r2SCAN+rVV10 gives Rb2CuNbTe4 in Fddd a volume of 36 Å³/atom.
r2SCAN gives monoclinic Rb₂Ir₃O₈ in C2/m, #12 a volume of 16 Å³/atom.
r2SCAN+rVV10 gives triclinic Cd₇(BF₄)₂S₆ in P1, #1 (spin-unpolarized) a volume of 19 Å³/atom.
HSE06 predicts that Ti3Te2O12 in R-3 has a volume of 17 Å³/atom.
r2SCAN+rVV10 gives monoclinic CuHgCdTe₃ in C2/m, #12 a volume of 30 Å³/atom.
r2SCAN predicts that triclinic RuP in P1̄, #2 has a volume of 13 Å³/atom.
r2SCAN predicts that monoclinic LiMg₄CoF₁₂ in P2₁/m, #11 has a volume of 11 Å³/atom.
r2SCAN gives monoclinic Rb₃KPd₂Te₂O₁₀ in P2₁/m, #11 a volume of 15 Å³/atom.
r2SCAN+rVV10 gives monoclinic K₂Hf₄Ta₂N₉ in C2/m, #12 a volume of 14 Å³/atom.
r2SCAN gives orthorhombic K₂₄Ir₈O₃₃ in Fmm2, #42 a volume of 18 Å³/atom.
HSE06+D3 gives rhombohedral MgCdTe₂ in R3m, #160 a volume of 33 Å³/atom.
r2SCAN predicts that orthorhombic Y₃Ge₂Si in Cmcm, #63 has a volume of 22 Å³/atom.
r2SCAN predicts that orthorhombic RbMgSb in Cmcm, #63 has a volume of 35 Å³/atom.
r2SCAN predicts that tetragonal TaGaSb in P4/nmm, #129 has a volume of 19 Å³/atom.
r2SCAN+rVV10 gives Cu2FeI4 in I-4 a volume of 30 Å³/atom.
r2SCAN+rVV10 predicts that hexagonal Sr₄MgSiTe₂Se in P6₃/mmc, #194 has a volume of 32 Å³/atom.
r2SCAN predicts that TaNi2Ir in Cmcm has a volume of 13 Å³/atom.
r2SCAN predicts that rhombohedral NaTi₂W₂N₅ in R3̄m, #166 has a volume of 10 Å³/atom.
r2SCAN gives CaZnF4 in I41/a a volume of 13 Å³/atom. Measurements on CaZnF4 (I41/a) find a volume of 13.00 Å³/atom (diffraction).
r2SCAN predicts that rhombohedral Mg₃Ni₃Al₂ in R3̄m, #166 has a volume of 15 Å³/atom.
r2SCAN gives hexagonal ReTc₃ in P6₃/mmc, #194 a volume of 14 Å³/atom.
r2SCAN0 gives BeAl15Hf7O36(AsO4) in P1 a volume of 11 Å³/atom.
HSE06+D3 gives WO2(SO4) in P21/c a volume of 13 Å³/atom.
r2SCAN+rVV10 gives rhombohedral CaSn₂As₂ in R3̄m, #166 (spin-unpolarized) a volume of 26 Å³/atom.